At the PBE0 level, YPb2TaO6 (Amm2, #38) (+3% uniaxial deformation along [010]) shows a calculated band gap of 4.6 eV.
At the r2SCAN+D3(BJ)-ATM level, Pt3S2Se4 (P3m1, #156) ((0001) plane strained biaxially by +0.5%) (remark: doubtful: it relaxed to a cell whose proportions differ from the given one's by over 8%) shows a volume of 21 Å³/atom.
At the r2SCAN level, Zr2CO (P4/mmm, #123) shows an elastic Debye temperature of 636.1 K.
According to SevenNet-0 (machine-learned potential), In5AlSb6 (Cm, #8) has a lowest optical phonon at the zone centre (negative if imaginary) of 36.41 cm⁻¹.
According to PBEsol, Ca2ScNbO6 (Pmm2, #25) (remark: without LO-TO splitting) has a highest zone-center phonon frequency of 794 cm-1.
At the HSE06@PBE level, ordered In0.25Ga0.25Al0.5N (Cm, #8) (-1.2% uniaxial deformation along [010]) shows a calculated band gap of 3.0 eV.
According to PBE, Ga2Al2N3As (P3m1, #156) (under +2.4% shear between [0001] and [1-100]) has a mean distance to the nearest neighbour of 1.992 Å, a shortest distance from Ga to its first shell of neighbours of 1.985 Å and a longest distance from Ga to its first shell of neighbours of 2.030 Å.
At the r2SCAN0 level, ZnLa2TiO6 (R-3, #148) shows a calculated band gap of 5.8 eV. In the lab, ZnLa2TiO6 (P21/c) shows a band gap of 3.9 eV (powder, diffuse reflectance).
According to r2SCAN, an isolated sheet of MoSeTe (in-plane strain: +2.4%, biaxial) has an energy relative to the unstrained cell of 14.52 meV/atom and a mean in-plane stress, positive in tension of 2.732 N/m.
According to r2SCAN, RuGe2 (Cmce, #64) ((001) plane strained biaxially by -2%) has a density of states within about 0.4 eV of the Fermi level of 0.551 states/eV per atom, an energy relative to the unstrained cell of 5.326 meV/atom and a mean in-plane stress, positive in tension of -2.147 GPa.
At the r2SCAN level, ZnCd3O4 (P-43m) (+2.25% uniaxial strain along [001]) shows a density of 6.364 g/cm³, a mean distance to the nearest neighbour of 2.069 Å, a shortest distance from Cd to its first shell of neighbours of 2.204 Å, a longest distance from Cd to its first shell of neighbours of 2.206 Å and a mean transverse strain of -1.052 %.
According to MACE-MPA-0 (machine-learned potential), LaAlO3 (LAO) (P3m1, #156) (remark: doubtful: the cell is unstable against strain in DFT) has an elastic constant C11 of 146.2 GPa, an elastic constant C12 of 106.7 GPa, an elastic constant C13 of 28.78 GPa, an elastic constant C33 of 24.33 GPa and an elastic constant C44 of 31.82 GPa.
According to PBE, ordered Ba0.5Sr0.5MoO3 (P4/mmm, #123) ((001) plane strained biaxially by -2.4%) (remark: doubtful) has an energy relative to the unstrained cell of 20.46 meV/atom.
At the PBEsol level, SiTi (I-4m2, #119) shows a density of states within about 0.2 eV of the Fermi level of 0.411 states/eV per atom and a mean Fermi velocity of 4.019 10⁵ m/s.
According to MACE-MPA-0 (machine-learned potential), Co2Ir (I4/mmm, #139) (remark: not the ground state) has a volume of 12 Å³/atom.
At the PET-OMat-S (machine-learned potential) level, Hf5ZrN6 (P-3m1, #164) shows an elastic constant C44 of 166.6 GPa, a Poisson's ratio (Hill average) of 0.271, a longitudinal speed of sound in a polycrystal of 5.841 km/s, a transverse speed of sound in a polycrystal of 3.272 km/s and an elastic Debye temperature of 477.2 K.
According to AM05, wurtzite gallium(III) phosphide (P63mc, #186) (under biaxial strain of -1.5% in the (0001) plane, other dimensions fixed) has a mean electron effective mass of 0.33 m_e. Experimentally, GaP (F-43m) has an electron mass of 0.25 m_e (n-type, cyclotron mass, B along [100], pulsed-field cyclotron resonance).
According to PBE+D3(BJ), InAlPCl (R3m) has a volume of 23 Å³/atom.
According to PBE, ordered In0.8Al0.2N (R-3m, #166) has a volume of 12 Å³/atom.
At the PBE+D3(BJ) level, SnPtS4 (C2/m, #12) shows a density of 5.985 g/cm³, a mean distance to the nearest neighbour of 2.427 Å, a lattice constant a of 12.48 Å, a lattice constant b of 3.615 Å, a lattice constant c of 6.256 Å and a β of the conventional cell of 119.6 °.
According to PET-OMAD-S (machine-learned potential), TaNbN2 (P-6) (+2% uniaxial strain along [0001]) has a volume of 11 Å³/atom.
According to PET-MAD-S 1.6+D3(BJ) (machine-learned potential), SnSSe (P-3m1) (+1.5% biaxial strain in the (0001) plane) (remark: without LO-TO splitting) has a highest zone-center phonon frequency of 329 cm-1.
According to r2SCAN+rVV10, WTiMo2Se8 (Pm, #6) (remark: doubtful: it includes the strain energy of another functional's geometry) has a formation energy of -0.7 eV/atom.
According to r2SCAN, GdMn2Sb2 (P-3m1) (at 6 GPa) has a net magnetic moment of 3.0 μB/atom.